First-principles data

r²SCAN+rVV10 gives Cs3BiU2S9 (P-3m1) an in-plane electron effective mass m*_ab of 35 mₑ.
HSE06 predicts that calcium borohydride borate (Cmc2_1) has a calculated minimum direct band gap of 6.39 eV and a calculated band gap with SOC of 6.39 eV.
r²SCAN shifted to the HSE06 gap gives Na2LiBe2H7 (P-421m) an ordinary index n_o at 589 nm (E ⊥ c) of 1.68 and an index of refraction along c at a wavelength of 589 nm of 1.66.
r2SCAN predicts that SrAcPt2 (Amm2) has a calculated band gap with SOC of 0.00 eV.
r²SCAN+rVV10 shifted to the HSE06 gap gives Rb2Pb2AsP (P3m1) a n_∞ of 3.18, an ε_∞ of 10.1, a n(589 nm) of 3.86, a long-wavelength refractive-index anisotropy of 0.428, a 589 nm birefringence of 1.272 and a direct-transition absorption onset at α = 1 × 10⁴ cm⁻¹ of 0.93 eV.
r2SCAN gives RhZn13 (C2/m) an interband imaginary permittivity ε″ at 0.5 eV of 67, an interband imaginary permittivity ε″ at 0.75 eV of 40, an interband imaginary permittivity ε″ at 1 eV of 34, an interband imaginary permittivity ε″ at 1.25 eV of 36, an interband imaginary permittivity ε″ at 1.5 eV of 41 and an interband imaginary permittivity ε″ at 2 eV of 38.
r²SCAN+rVV10 shifted to the HSE06 gap predicts that Rb2CuBr5 (I4mm) has an ordinary index n_o at 589 nm (E ⊥ c) of 1.00 and an index of refraction along c at a wavelength of 589 nm of 1.54.
r²SCAN+U predicts that Sr2NiTeO6 (Fm-3m) has a calculated band gap of 2.75 eV. When Sr2NiTeO6 (C2/m) is measured, the band gap is 3.71 eV (powder, 298 K, diffuse reflectance).
r2SCAN predicts that Hf2TiInB (P4/mmm) has a magnetic moment per atom of 0.00 Bohr magnetons per atom.
r²SCAN+rVV10 predicts that C14H15ClN4O (P-1) has a hole mass 14° off [01−1] of 9.9 mₑ, a hole mass 15° off [011] of 12 mₑ and a m_h* (17° from a*) of 15 mₑ.
r2SCAN gives CoPa2S6 (P21/c) an energy above the hull (EAH) of 0.0 meV per atom, a cohesive energy per atom of 5.41 eV per atom, a calculated density of 6.72 g/cm³ and a spin-orbit-corrected formation energy per atom of -1.512 eV per atom.
r2SCAN predicts that Ti3Ni2Zn3 (P-62m) has a spectral reflectance R(λ) at 450 nm of 52 %, a spectral reflectance R(λ) at 550 nm of 58 %, a spectral reflectance R(λ) at 633 nm of 58 % and a spectral reflectance R(λ) at 650 nm of 59 %.
r²SCAN+rVV10 gives Y3In3UTe8 (R-3m) a magnetic moment per atom of 0.00 Bohr magnetons per atom.
r2SCAN predicts that Ti3PN (Cmcm) has a worst-axis ρ_0λ of 32.3 ×10⁻¹⁶ Ω m².
r2SCAN predicts that Pd3AuSn (Cmcm) has a CIELAB lightness L* of 80, a CIELAB a* (+ red, − green) of 1, a CIELAB b* of 6 and a CIELAB chroma of 6.
r2SCAN gives Ti4Ta2NbMo2 (P-1) (remark: metallic, and in good metals electrons carry most of the heat) a B/G of 2.99, a compressional wave velocity of 5.12 km/s, a S-wave velocity V_S of 2.46 km/s, an average sound speed v_avg of 2.77 km/s, a Debye temperature of 321 K and a minimum lattice thermal conductivity of 0.85 W/m-K.
HSE06 gives K5Hf2F13 (C2/m) a calculated band gap of 8.77 eV.
r2SCAN predicts that La2MgAu4Zn3 (P-4m2) has a second-order elastic constant C11 of 100 GPa, a second-order elastic constant C12 of 70.2 GPa, a second-order elastic constant C13 of 80.0 GPa, a second-order elastic constant C33 of 107 GPa, a second-order elastic constant C44 of 27.4 GPa and a second-order elastic constant C66 of 9.1 GPa.
r2SCAN gives LaGeO3Cl (C2/m) a nearest-neighbour Ge–O distance of 1.83 Å, a nearest-neighbour La–O distance of 2.28 Å and a nearest-neighbour La–Cl distance of 3.03 Å.
r²SCAN+U gives Fe4OF6 (P-1) a per-atom electron population of the occupied Fe(3d) states of 6.1, an occupied Fe 3d band centre relative to the VBM of -3.35 eV, a per-atom electron population of the occupied O(2p) states of 5.3, an occupied O 2p band centre relative to the VBM of -3.98 eV, a per-atom electron population of the occupied F(2p) states of 5.7 and an occupied F 2p band centre relative to the VBM of -5.42 eV.
r2SCAN gives CaMgAu (Pnma) a Mg quadrupolar coupling constant C_Q (absolute value) of 2.71 MHz and a maximum magnesium nuclear quadrupole resonance (NQR) frequency of 0.805 MHz.
r²SCAN+rVV10 gives Sc2OCl3 (C2/m) an average atomic basin volume of scandium from Bader analysis of 10.4 Å3, an average atomic basin volume of oxygen from Bader analysis of 12.9 Å3 and an average atomic basin volume of chlorine from Bader analysis of 27.3 Å3.
r2SCAN predicts that Ca2PdAu3Zn4 (P-4m2) has an average atomic basin volume of calcium from Bader analysis of 14.2 Å3, an average atomic basin volume of palladium from Bader analysis of 21.1 Å3, an average atomic basin volume of gold from Bader analysis of 27.2 Å3 and an average atomic basin volume of zinc from Bader analysis of 15.6 Å3.
r2SCAN predicts that Sc2CoAl4Si2 (I4/mmm) has a 3d-projected local density of states at the Fermi level per eV per scandium atom of 0.51, a 3d-projected local density of states at the Fermi level per eV per cobalt atom of 0.29, a 3p-projected local density of states at the Fermi level per eV per aluminum atom of 0.095 and a 3p-projected local density of states at the Fermi level per eV per silicon atom of 0.11.
HSE06 predicts that KNiPS4 (P4_2/mnm) has a calculated band gap of 2.93 eV.
r2SCAN gives Ca3Zn2Al4 (C2/m) an E_f of -0.32 eV per atom.
r²SCAN+U predicts that NaCeMo2O8 (I-4) has a magnetic moment per atom of 0.08 Bohr magnetons per atom.
r²SCAN+U shifted to the HSE06 gap gives Li3CoMnO6 (C2) a n(589 nm, E ⊥ ab) of 2.62, a refractive index along the a axis at 589 nm of 3.52 and a refractive index for 589 nm light polarised parallel to the b-axis of 3.51.
r2SCAN predicts that CsLa2Ag3S5 (Cmcm) has an electronic band gap at the r2SCAN level without SOC of 2.12 eV.
r²SCAN shifted to the HSE06 gap predicts that AgBi3O4Cl2 (Amm2) has a refractive index along the a axis at 589 nm of 2.33, a refractive index for 589 nm light polarised parallel to the b-axis of 2.33 and an index of refraction along c at a wavelength of 589 nm of 2.22.
r2SCAN gives BaCa(BO3)F (Cm) an n-type DOS effective mass of 0.57 mₑ, an effective density of states in the conduction band at 300 K of 1.1e+19 per cm³, a ΔE to next CB of 0.82 eV, a hole effective mass m_p* of 4.0 mₑ, a m_dh* of 4.2 mₑ and an effective DOS N_v (T = 300 K) of 2.2e+20 per cm³.
r2SCAN predicts that PdAg2Au3 (P2_1/m) has an interband imaginary permittivity ε″ at 0.5 eV of 64, an interband imaginary permittivity ε″ at 0.75 eV of 31, an interband imaginary permittivity ε″ at 1 eV of 18, an interband imaginary permittivity ε″ at 1.25 eV of 11, an interband imaginary permittivity ε″ at 1.5 eV of 10 and an interband imaginary permittivity ε″ at 2 eV of 10.